Simulation summary

Hf1 Ru3 Ti2 in P4/mmm / LDA / density of states within about 0.2 eV of the Fermi energy: 0.257 states/eV per atom
Cl1 Cs1 H1 Rb1 in R3m, +1.6% equibiaxial strain in (0001) / HSE (remark: without LO-TO splitting) / maximum zone-center phonon frequency (no LO-TO splitting): 527 cm⁻¹
Rh1 Sn1 in P63/mmc / GGA-PBEsol / cell volume per atom: 18.8 Å³ per atom; vs experiment: Rh1 Sn1 (P213): volume 16.90 Å³/atom (diffraction)
Au3Zn in P-6m2 / rMS-RPBEl / formation energy from the elements: -0.10 eV per atom
O4 Sn1 Zr1 in I-4m2 / LDA (remark: doubtful: it includes the strain energy of another functional's geometry) / formation energy from the elements: -2.80 eV per atom
O6 Pb1 Ru1 Sc2 in R3, +2% equibiaxial strain in (0001) / r²SCAN / net magnetic moment μ: 0.20 μ_B/atom
Cr1 V5 in P4/mmm / HSE / cell volume per atom: 12.7 Å³ per atom
Mo1 Ni1 in P4/mmm / HISS / wavenumber of the lowest-lying optical phonon at the Brillouin zone centre (negative if imaginary): 189.0 cm⁻¹
Ag1 In1 Sn2 in P4/mmm / HSE / formation energy from the elements: 0.08 eV per atom
As3 P1 Te6 in Pm / r2SCAN+D3(BJ) / calculated density: 6.044 g/cm3 / a: 7.000 Å / unit-cell parameter b: 4.002 Å / unit-cell parameter c: 10.24 Å / lattice angle β of the conventional cell: 102.0 degrees
Cr3 Si1 in Pm-3n, -2.4% equibiaxial strain in (110) / GGA-PBEsol / density of states within about 0.2 eV of the Fermi energy: 0.637 states/eV per atom / strain-induced change in total energy: 22.66 meV/atom / average in-plane stress (tensile positive): -14.14 GPa
Al3 Sc2 Zn1 in P63/mmc / r2SCAN+D3(BJ)-ATM+SOC / cell volume per atom: 17.4 Å³ per atom
ordered Cd0.8Mg0.2S in R3m / WC / calculated Eg^dir: 1.368 eV
In6 O12 W1 in R-3, ε_[0001] = -1.2%, uniaxial / HSE / calculated Eg^dir: 3.771 eV
LiIrSe2 in R-3m / r²SCAN / calculated density: 7.953 g/cm3 / average distance from each atom to its closest neighbor: 2.589 Å / a: 3.767 Å / unit-cell parameter c: 18.20 Å / mean distance d_avg of the 6 nearest atoms from the Se site: 2.659 Å
Mg3 S3 Se2 Zn2 in R3m / GGA-PBEsol / wavenumber of the lowest-lying optical phonon at the Brillouin zone centre (negative if imaginary): 32.18 cm⁻¹ / average ε∞: 5.271 / long-wavelength index of refraction (isotropic average): 2.296
stannite Cu2CdSnSe4 in I-42m / HSE / calculated Eg^dir: 0.633 eV; vs experiment: band gap 0.94 eV (stannite, direct)
Mn2FeNi in Pmm2, at 6 GPa / r²SCAN / maximum first-shell Ni–neighbour separation r_max: 2.486 Å / volumetric strain: -1.919 %
Y2NiAg in Amm2, on the lattice of Y2PtAg / PBEsol+DMFT / long-time d-shell moment in the paramagnet (maximum over sites): 0.040 μ_B / largest instantaneous d-shell magnetic moment: 0.999 μ_B / quasiparticle mass enhancement: 1.073
Ag1 Zn3 in Cmmm / r2SCAN+SOC / density of states within about 0.2 eV of the Fermi energy: 0.239 states/eV per atom / Fermi velocity averaged over the Fermi surface: 11.32 10⁵ m/s
chalcopyrite ZnSnN2, +1% equibiaxial strain in (001) / M06-SX / cell volume per atom: 13.4 Å³ per atom
Mg1 O3 Zn2 in P-3m1 / optB88-vdW / calculated energy gap: 1.94 eV; vs experiment: Mg1 O3 Zn2 (alloy, P63mc): band gap 3.99 eV (film, optical transmission)
Sn2AuI7 in P-1 / MACE-MPA-0+D3(BJ) (machine-learned potential) / ΘD (elastic): 108.0 K
S1 Se1 Te1 Zn3 in Imm2 / GGA-PBEsol (remark: without LO-TO splitting) / maximum zone-center phonon frequency (no LO-TO splitting): 279 cm⁻¹